Simulation summary

Calculations on Sn incorporated on the In sublattice (site 2 of 3) in Al₃Ga₂In₃As₈ [P222, no. 16] (1-in-6 replacement) with r2SCAN+D3(BJ) yield a substitution energy of 1.38 eV. With r²SCAN, we obtain for a neutral missing Si atom (next to 6 Hf and 3 Pd) in PdHfSi [P2₁/m, no. 11] (cell size N_atoms = 36) a density of states within about 0.4 eV of the Fermi level of 0.346 states/eV per atom. With revTPSS, we obtain for Ta substituting for Nb in NbPO5 [P4/nmm] (1 in 4) a calculated widest gap near the Fermi level of 3.388 eV and a calculated gap between filled and empty levels of 3.388 eV. Calculations on Co incorporated on the Mn sublattice (site 2 of 2) in SnMn₂CaO₆ [R3, no. 146] (1-in-8 replacement) with r2SCAN+rVV10 yield a substitution energy of 1.93 eV. With DFT-LDA, we obtain for a neutral missing P atom (site 6 of 7) in AlGa₇P₇As [Cm, no. 8] (cell size N_atoms = 32) a calculated gap between filled and empty levels of 0.000 eV. With SevenNet-l3i5 (machine-learned potential), we obtain for Li2O [Fm-3m] a volume of 8.4 Å³ per atom. In the lab, Li2O (Fm-3m) shows a volume of 8.22 Å³/atom (diffraction). With r2SCAN+SOC, we obtain for Pt₂RhY [P4/mmm, no. 123] a density of states within about 0.4 eV of the Fermi level of 0.815 states/eV per atom. Calculations on Ag incorporated on the Pd sublattice in Pd₂Ca₆Ge [P31m, no. 157] (1-in-6 replacement) with GGA-PBEsol yield a density of states within about 0.4 eV of the Fermi level of 0.612 states/eV per atom. With DFT-LDA, we obtain for AlNi₄Fe [C2/m, no. 12] a magnetic moment of 0.60 μB per atom. Calculations on USbSe(100) surface [P4/nmm, no. 129] (10.2 Å thick film) with DFT-LDA (remark: doubtful: it includes the strain energy of another functional's geometry) yield a surface energy of 1.02 J/m². Calculations on a neutral Se vacancy (site 1 of 4) in Cd3HgSe4 [Pm] (32-atom cell, from the pure elements) with HSE (remark: doubtful: it includes the strain energy of another functional's geometry) yield a formation energy of 2.28 eV. Calculations on Sc₈As₃PSb₄ [I4/mmm, no. 139] with r²SCAN yield a density of states within about 0.4 eV of the Fermi level of 0.136 states/eV per atom and an energy of mixing from Sc2AsSb and Sc2PSb in the P4/mmm structure of -0.390 meV/atom. With SevenNet-0 (machine-learned potential), we obtain for Ca incorporated on the Cd sublattice in cinnabar cadmium(II) telluride (1-in-12 replacement) a substitution energy of -2.23 eV. With GGA-PBEsol, we obtain for ZnBeTe₂(010) surface [Pna2₁, no. 33] (12.4 Å thick film) an ionization energy of 5.28 eV. Calculations on a (001)-cut slab of Ni₃Nb (roughly 14 angstroms thick) with SOGGA yield a calculated band gap of 0.00 eV. Calculations on MnZn₂PN₄ [Fmm2, no. 42] with SOGGA yield a largest spin moment on one atom of 3.490 μB. With N12-SX, we obtain for hexagonal YH₃O₃ [P6₃/m, no. 176] a calculated band gap of 5.67 eV. Calculations on Pd₂Cr₂C(101̄1) surface [R3̄m, no. 166] (4.8 Å thick film) with GGA-PBEsol yield a density of states within about 0.2 eV of the Fermi level of 0.884 states/eV per atom, a spin polarisation near the Fermi level of 34.34 % and a largest spin moment on one atom of 1.810 μB. With r²SCAN, we obtain for Ti substituting for Sc (site 2 of 2) in Sc4GaN5 [I4/mmm] (1 in 20) a substitution energy of 0.46 eV. With HSE, we obtain for C incorporated on the N sublattice (next to 2 Nb and 3 Ta) in NbTaN₂ [P321, no. 150] (1-in-18 replacement) a density of states within about 0.4 eV of the Fermi level of 0.073 states/eV per atom. Calculations on Ni₆CoSb [P4/mmm, no. 123] with GGA-PBEsol yield a density of states within about 0.4 eV of the Fermi level of 1.168 states/eV per atom, a spin polarisation near the Fermi level of -56.09 % and a largest spin moment on one atom of 1.883 μB. With r²SCAN, we obtain for a neutral missing Pd atom (site 2 of 4) in Tl₉Pd₁₃ [P3̄m1, no. 164] (cell size N_atoms = 44) a density of states within about 0.4 eV of the Fermi level of 0.365 states/eV per atom. Calculations on Ni incorporated on the Co sublattice (3-fold site) in Co₂₁Mn₂B₆ [Fm3̄m, no. 225] (1-in-21 replacement) with GGA-PBEsol yield a density of states within about 0.4 eV of the Fermi level of 1.190 states/eV per atom, a spin polarisation near the Fermi level of -20.55 %, a net spin moment of the cell of 24.77 μB and a largest spin moment on one atom of 2.697 μB. Calculations on Pd₂CaSb [Pnma, no. 62] with HSE yield a density of states within about 0.4 eV of the Fermi level of 0.240 states/eV per atom. Calculations on Sb incorporated on the Ge sublattice in Cd₂GeAs₄ [Pnma, no. 62] (1-in-4 replacement) with HSE yield a calculated widest gap near the Fermi level of 0.320 eV and a calculated gap between filled and empty levels of 0.000 eV. With optB88-vdW, we obtain for P incorporated on the Te sublattice in BiPd₂Te₃ [P3̄m1, no. 164] (1-in-18 replacement) a density of states within about 0.4 eV of the Fermi level of 0.474 states/eV per atom. With MS-B86bl, we obtain for Ag substituting for Au (6-fold site) in Ba2Pt5Au5 [Pmmm] (1 in 10) (remark: doubtful: it includes the strain energy of another functional's geometry) a substitution energy of 0.30 eV. Calculations on a neutral Al-on-As antisite defect (site 3 of 5) in Al₃In₂As₅ [Cm, no. 8] (cell size N_atoms = 30) with DFT-LDA (remark: doubtful: the moment doesn't fit the electron count, so bands are partly filled on this k-mesh) yield a net spin moment of the cell of 0.503 μB and a largest spin moment on one atom of 0.164 μB. Calculations on the (11-20) surface of Y3Sb2Se [P-3m1] (8.5 Å film) with PET-OMAD-S (machine-learned potential) yield a surface energy of 1.03 J/m². With GGA-PBEsol, we obtain for a neutral missing Pt atom (next to 2 Al, 2 Mo, 2 Nb and 6 Pt) in Al₄Pt₄Mo₂Nb [Cm, no. 8] (cell size N_atoms = 33) (remark: doubtful: the average over energy may be far from the value at the Fermi level itself, and can even change the other way) a density of states within about 0.4 eV of the Fermi level of 0.677 states/eV per atom. With HSE, we obtain for BiYLa(100) surface [I4/mmm, no. 139] (8.9 Å thick film) a work function of 3.09 eV. Calculations on NiCo₇Fe₈ [I4/mmm, no. 139] with r²SCAN yield a density of states within about 0.4 eV of the Fermi level of 0.581 states/eV per atom, a spin polarisation near the Fermi level of -54.46 % and a largest spin moment on one atom of 3.108 μB.